Calculated properties

HfTi3O8 (space group C222, no. 21), +1.5% uniaxial deformation along [100]
functional: SCAN
remark: doubtful
harmonic average of the effective mass of holes over crystal directions: 2.307 m_0

W (space group Im-3m)
functional: PBEsol
average DOS within approximately ±0.2 eV of the Fermi level: 0.452 states/eV per atom
average electron speed at the Fermi level: 8.079 10⁵ m/s
polycrystalline shear modulus in the Voigt-Reuss-Hill approximation: 158.3 GPa
isotropic Young's modulus in the Voigt–Reuss–Hill (VRH) scheme: 408.3 GPa
elastic stiffness c11: 547.5 GPa
elastic stiffness c12: 211.3 GPa
expt.: shear modulus 160.6 GPa (bcc), Young's modulus 405 GPa (wire), C11 513 GPa (single crystal), C12 198 GPa (bcc, single crystal, 298 K)

BaSrHf2O6 (space group P4/mmm, no. 123)
functional: LDA
remark: doubtful
harmonic average of the effective mass of holes over crystal directions: 1.174 m_0

MoTiN2 (space group P4/mmm, no. 123)
functional: PET-OMAD-S (machine-learned potential)
bulk modulus B: 299 GPa

Zn3P2O8 (space group C2/c, no. 15), +2.4% uniaxial deformation along [001]
functional: PBE
remark: doubtful
harmonic average of the effective mass of holes over crystal directions: 3.402 m_0

Ba2ZnBi2 (space group Ibam, no. 72)
functional: PBEsol
lattice constant a: 7.241 angstrom
b-axis length: 14.26 angstrom
c-axis lattice parameter: 7.041 angstrom
density: 6.923 g/cm^3
mean distance to the closest neighbouring atom: 3.041 angstrom
expt.: a = 7.28, b = 14.325, c = 7.089 Å (200 K, diffraction, on the paper's own axes)

Ge2Si (space group I-4m2, no. 119)
functional: rVV10
calculated bandgap: 0.3 eV

WS3 (space group P6/mmm, no. 191)
functional: vdW-DF-C09
remark: doubtful: it includes the strain energy of another functional's geometry
enthalpy of formation: -0.3 eV atom⁻¹

NaCoPbO4 (space group Cmcm, no. 63)
functional: PBE+U
total magnetic moment per atom: 0.0 μ_B/atom

orthorhombic PdSn, +2% isotropic strain within the (100) plane
functional: PBEsol
remark: doubtful
strain energy per atom: 4.934 meV/atom

Li2TaNbO6 (space group R3, no. 146)
functional: AM05
calculated direct gap E_g,dir: 3.550 eV

MoTe2, atomically thin sheet, both in-plane lattice constants changed by -1%
functional: LDA
strain energy per atom: 2.645 meV/atom
mean in-plane stress (σ_xx + σ_yy)/2 (negative in compression): -1.216 N/m

ScGe2BiSe5 (space group P3m1, no. 156), -1% isotropic strain within the (0001) plane
functional: rev-vdW-DF2
mean atomic volume: 25 Å³/atom

AuAg7InSb (space group Pm, no. 6)
functional: MACE-MPA-0 (machine-learned potential)
mean atomic volume: 20 Å³/atom

VSnSe4, atomically thin sheet
functional: PBEsol
lattice constant a: 3.467 angstrom
b-axis length: 6.573 angstrom
mean distance to the closest neighbouring atom: 2.517 angstrom
separation of the outermost nuclei along the surface normal: 3.121 angstrom
shortest V nearest-neighbour distance: 2.462 angstrom
first-shell V bond distance (max.): 2.504 angstrom

VTaO4 (space group I41md)
functional: PBEsol
lattice constant a: 6.627 angstrom
c-axis lattice parameter: 5.941 angstrom
density: 7.534 g/cm^3
mean distance to the closest neighbouring atom: 1.970 angstrom
shortest V nearest-neighbour distance: 1.958 angstrom
first-shell V bond distance (max.): 2.010 angstrom

NbWO4 (space group P-6m2, no. 187), +1% isotropic strain within the (0001) plane
functional: PBE+D3(BJ)
lattice strain perpendicular to the (0001) planes: -0.436 %

HfZrN2 (space group P-6m2, no. 187)
functional: PBEsol
density: 10.68 g/cm^3
mean distance to the closest neighbouring atom: 2.256 angstrom

GaB5N3As3 (space group Cm, no. 8)
functional: PET-OMAD-S (machine-learned potential)
remark: without LO-TO splitting
highest optical phonon frequency at Γ: 906 cm⁻¹

LiLaO2 (space group P4/mmm, no. 123)
functional: PBE+D3(BJ)
remark: doubtful
total (electronic + ionic) dielectric constant: 75

W4Mo3 (space group C2/m, no. 12)
functional: PET-OMat-S (machine-learned potential)
polycrystalline shear modulus in the Voigt-Reuss-Hill approximation: 131.7 GPa
isotropic Young's modulus in the Voigt–Reuss–Hill (VRH) scheme: 340.6 GPa

Ti2SiGe (space group Pmmm, no. 47)
functional: PBEsol
minimum optical phonon frequency ω_min at the Γ point (imaginary modes negative): 90.67 cm⁻¹

Mn2FeO6, atomically thin sheet
functional: HSE06
remark: not the ground state
largest atomic spin magnetic moment: 3.037 μB

rutile TiO2 (space group P42/mnm), +1.5% biaxial strain in the (001) plane
functional: LDA
mean atomic volume: 10 Å³/atom
expt.: unstrained TiO2 (P42/mnm): volume 10.41 Å³/atom (diffraction)